TiNbMoCu intermetallic [F4̄3m, No. 216], ε_biax = +0.5% in the (001) plane; r2SCAN meta-GGA; electronic density of states near the Fermi level (within about 0.2 eV): 0.946 states/eV per atom; average Fermi velocity: 3.465 10⁵ m/s; strain energy Es: 0.359 meV per atom; mean biaxial stress (tension positive): 0.859 GPa
Cd3Mn2SeTe4 [I-4m2]; PET-OMat-S+D3(BJ) (machine-learned potential) (remark: not the ground state); volume: 31.6 Å³/atom
gold cadmium aluminum selenide AuCd₂AlSe₄ [I4̄2m, No. 121]; MN15; volume: 26.1 Å³/atom
CdPtNiPb intermetallic [F4̄3m, No. 216]; DFT (PBEsol); calculated electronic band gap: 0.00 eV
Ge₃SeTe₂ [P3m1, No. 156], ε_biax = -1.2% in the (0001) plane; HSE06 hybrid DFT; calculated electronic band gap: 0.63 eV
InPO₂ [R3̄m, No. 166]; DFT (PBEsol); elastic stiffness c13: 94.52 GPa; elastic stiffness c33: 336.2 GPa; elastic stiffness c44: 48.25 GPa; VRH Poisson's ratio: 0.327; longitudinal wave velocity of the polycrystalline aggregate: 6.076 km/s; polycrystalline shear wave velocity: 3.081 km/s
titanium chromium carbide Ti₄CrC₄ [I4/m, No. 87]; DFT (PBEsol); polycrystalline shear wave velocity: 5.557 km/s; Debye temperature from elastic constants: 832.6 K
ZnMg₃S₃Te [R3m, No. 160], in the unit cell of Cd₃ZnS₃Te; HSE06 hybrid DFT; calculated electronic band gap: 2.66 eV
CaMg5P4 [P-3m1], +1.6% biaxial strain in the (0001) plane; r2SCAN meta-GGA; total (electronic + ionic) dielectric constant: 18.4
sodium lead selenide Na₂Pb₂Se₃ [C2/m, No. 12]; DFT (PBEsol); B0: 24 GPa
lead oxide PbO [P6₃/mmc, No. 194], in the unit cell of BaO; r2SCAN meta-GGA; lowest zone-centre optic mode frequency (negative when imaginary): -220.4 cm-1
TaTiC2 [Pmmn]; HSE06 hybrid DFT; calculated electronic band gap: 0.00 eV
Cu₂MgSiS₃Se [Cm, No. 8]; r2SCAN+SOC; electron band mass: 0.25 m₀
Ti₃CO₈ [P1, No. 1]; SevenNet-0 (machine-learned potential); lowest zone-centre optic mode frequency (negative when imaginary): 31.29 cm-1
ZnTl2Se4 [I-42m]; DFT-LDA (remark: without LO-TO splitting); highest-frequency Γ mode without LO–TO splitting: 213 cm-1
Li₂GeF₆ [P3̄1m, No. 162]; PET-MAD-S 1.6 (machine-learned potential); average lattice thermal conductivity at 300 K: 3.785 W/m-K; lattice thermal conductivity perpendicular to the c axis at 300 K: 3.459 W/m-K; c-axis lattice thermal conductivity at 300 K: 4.436 W/m-K; average lattice thermal conductivity of the isotopically pure crystal at 300 K: 3.808 W/m-K
TiRu2MoN4 [P3m1]; DFT (PBEsol); electronic density of states near the Fermi level (within about 0.2 eV): 0.730 states/eV per atom
sodium aluminum selenide NaAlSe₂ [C2, No. 5], uniaxial strain ε = -2.4% along [010]; MACE-MPA-0 (machine-learned potential); volume: 36.3 Å³/atom; vs lab value: unstrained NaAlSe2 (C2/c): volume = 24.88 Å³/atom (diffraction)
Ba2CaWO6 [C2/m], +2% uniaxial strain along [001]; DFT (PBEsol); total (electronic + ionic) dielectric constant: 28.1
Sc2GeSe [C2/m]; HSE06 hybrid DFT; electronic density of states near the Fermi level (within about 0.4 eV): 0.141 states/eV per atom
SnBi3 [Pmm2]; WC (remark: doubtful); average Fermi velocity: 6.336 10⁵ m/s
Ga₂TeSe [P6̄m2, No. 187]; DFT-LDA (remark: doubtful: the gap is so narrow that the bands may be crossed or inverted); calculated Eg (direct): 0.073 eV; vs lab value: GaTe0.5Se0.5 (alloy, monoclinic, C2/m): band gap = 1.8 eV (nanostructure, photoluminescence)
La₂SrTe₂F₄ [I4/mmm, No. 139]; HSE06 hybrid DFT; crystal density: 6.077 g/cm^3; mean nearest-neighbour distance: 2.716 Å; lattice parameter a: 4.233 Å; unit-cell edge length c: 21.25 Å; mean distance d_avg of the 9 nearest atoms from the Te site: 3.386 Å
B20 RuGe, uniaxial strain ε = +1% along [110]; SevenNet-0 (machine-learned potential); strain energy Es: 0.190 meV per atom; uniaxial stress (tension positive): 0.509 GPa
fcc Cu; GFN1-xTB (tight binding); volume: 14.0 Å³/atom; vs lab value: volume = 11.58 Å³/atom (diffraction)
Cd₂MgAsClI₂ [Pm, No. 6]; HSE06 hybrid DFT; E_f: -0.87 eV atom⁻¹
CaAg2Se2 [P-3m1], on the lattice of SrAg2Se2; DFT-LDA; calculated electronic band gap: 0.26 eV
titanium niobium germanide TiNbGe [P4/nmm, No. 129]; MS2; E_f: -0.56 eV atom⁻¹
Zr₃In intermetallic [Pmmm, No. 47]; WC; lowest zone-centre optic mode frequency (negative when imaginary): 109.9 cm-1
HfRbCsCl₂I₄ [Cm, No. 8]; B3LYP; calculated electronic band gap: 3.53 eV
MgPbSSe [C2/m]; DFT (PBEsol) (remark: doubtful); mean clamped-ion dielectric constant: 10.23; long-wavelength index of refraction (isotropic average): 3.199
magnesium zinc cadmium sulfide Mg₂ZnCdS₄ [I4̄, No. 82]; HSE06 hybrid DFT; calculated electronic band gap: 3.54 eV